{"formula": "La2Ni2Ga", "sg": "Cmmm", "case": "(110) surface, 11.3 Å film", "xc": "r2SCAN meta-GGA", "calculated bandgap [eV]": 0.00}
{"formula": "Sc4C2SbTe", "sg": "P-6m2", "case": "(11-20) face, 8.6 Å film", "xc": "TM", "calculated bandgap [eV]": 0.00}
{"formula": "HfAu5", "sg": "Cmmm", "case": "(100) face, 13.0 Å film", "xc": "HSE06 hybrid DFT", "calculated bandgap [eV]": 0.00}
{"formula": "In3As2Sb", "sg": "Cmc21", "xc": "r2SCAN-L", "calculated bandgap [eV]": 0.00}
{"formula": "SrCuZn", "sg": "P-62m", "xc": "BEEF-vdW", "calculated bandgap [eV]": 0.00}
{"formula": "Sr2CaZn9", "sg": "C2/m", "case": "(100) surface, 13.5 Å film", "xc": "HISS", "calculated bandgap [eV]": 0.00}
{"formula": "FePt4Pd", "sg": "P4/mmm", "case": "(101) face, 10.6 Å film", "xc": "HSE06 hybrid DFT", "calculated bandgap [eV]": 0.00}
{"formula": "Ag2SiTe3", "sg": "Cc", "case": "(010) face, 19.9 Å film", "xc": "HISS+SOC", "calculated bandgap [eV]": 1.17}
{"formula": "ordered IrIn0.2Ga0.8", "sg": "P4/mmm", "xc": "HISS", "calculated bandgap [eV]": 0.00}
{"formula": "Sn3Si2", "sg": "Imma", "xc": "optB86b-vdW", "calculated bandgap [eV]": 0.00}
{"formula": "IrRhNi2Al4", "sg": "P4/mmm", "case": "(110) surface, 8.3 Å film", "xc": "DFT (PBEsol)", "calculated bandgap [eV]": 0.00}
{"formula": "ZrRhAs", "sg": "P-62m", "xc": "HSEsol", "calculated bandgap [eV]": 0.00}
{"formula": "Cu2Zn3HgB2Se8", "sg": "C2", "xc": "evGW0@r2SCAN", "calculated bandgap [eV]": 1.36}
{"formula": "Pt2Pd2Sn", "case": "(100) film, about 9 Å thick ({100} on the underlying tetragonal axes), with Ni for the outermost Pd", "xc": "HSE06 hybrid DFT", "calculated bandgap [eV]": 0.00}
{"formula": "ScInS3", "sg": "Cmc21", "xc": "HSE06+D3", "calculated bandgap [eV]": 2.82}
{"formula": "MgIrAgIn", "sg": "F-43m", "xc": "HSE06 hybrid DFT", "calculated bandgap [eV]": 0.00}
{"formula": "InSbTe2", "sg": "R3m", "case": "(11-20) face, 10.7 Å film", "xc": "r2SCAN meta-GGA", "calculated bandgap [eV]": 0.55}
{"formula": "SrCuSn2", "sg": "Cmcm", "case": "(001) face, 6.8 Å film", "xc": "HSE06 hybrid DFT", "calculated bandgap [eV]": 0.00}
{"formula": "CaMg2CdTe2Se2", "sg": "I4/mmm", "xc": "r2SCAN meta-GGA", "calculated bandgap [eV]": 1.08}
{"formula": "SrRhNiGa2", "sg": "I-4m2", "xc": "HSE06 hybrid DFT", "calculated bandgap [eV]": 0.00}
{"formula": "Ga5NPAs3", "sg": "Cm", "case": "(010) surface, 3.8 Å film", "xc": "HSE06 hybrid DFT", "calculated bandgap [eV]": 2.77}
{"formula": "orthorhombic CsAgCl2", "xc": "DFT-LDA", "calculated bandgap [eV]": 2.04, "lab value": "band gap = 4.17 eV (powder, UV-vis absorption)"}
{"formula": "PbMn2Cl6", "sg": "P-31m", "case": "(11-20) face, 12.9 Å film", "xc": "HISS", "calculated bandgap [eV]": 4.79}
{"formula": "Ti3FeRh2", "sg": "P4/mmm", "case": "(110) face, 8.2 Å film", "xc": "HSE06 hybrid DFT", "calculated bandgap [eV]": 0.00}
{"formula": "Mg3Y3Cu2Ga", "sg": "P-62m", "case": "(10-10) face, 12.9 Å film", "xc": "HSE06 hybrid DFT", "calculated bandgap [eV]": 0.00}
{"formula": "RuIr", "sg": "Pmma", "case": "(001) face, 18.8 Å film", "xc": "HISS", "calculated bandgap [eV]": 0.00}
{"formula": "LiYbPb", "case": "(11-20)-oriented slab, about 10 Å thick, with Na for the outermost Li", "xc": "HSE06 hybrid DFT", "calculated bandgap [eV]": 0.00}
{"formula": "MnPt2Pd6", "sg": "C2/m", "xc": "HISS", "remark": "not the ground state", "calculated bandgap [eV]": 0.00}
{"formula": "Mg4N2HF", "sg": "Imma", "xc": "LDA (VWN)", "calculated bandgap [eV]": 1.49}
{"formula": "MgRuGa", "sg": "Amm2", "xc": "DFT-LDA", "calculated bandgap [eV]": 0.00}
{"formula": "Mg2Pd3Sn3", "sg": "P63/mcm", "xc": "HSE06 hybrid DFT", "calculated bandgap [eV]": 0.00}
{"formula": "TeSe2", "sg": "R-3m", "case": "sheet, 3 layers", "xc": "HISS", "calculated bandgap [eV]": 0.79}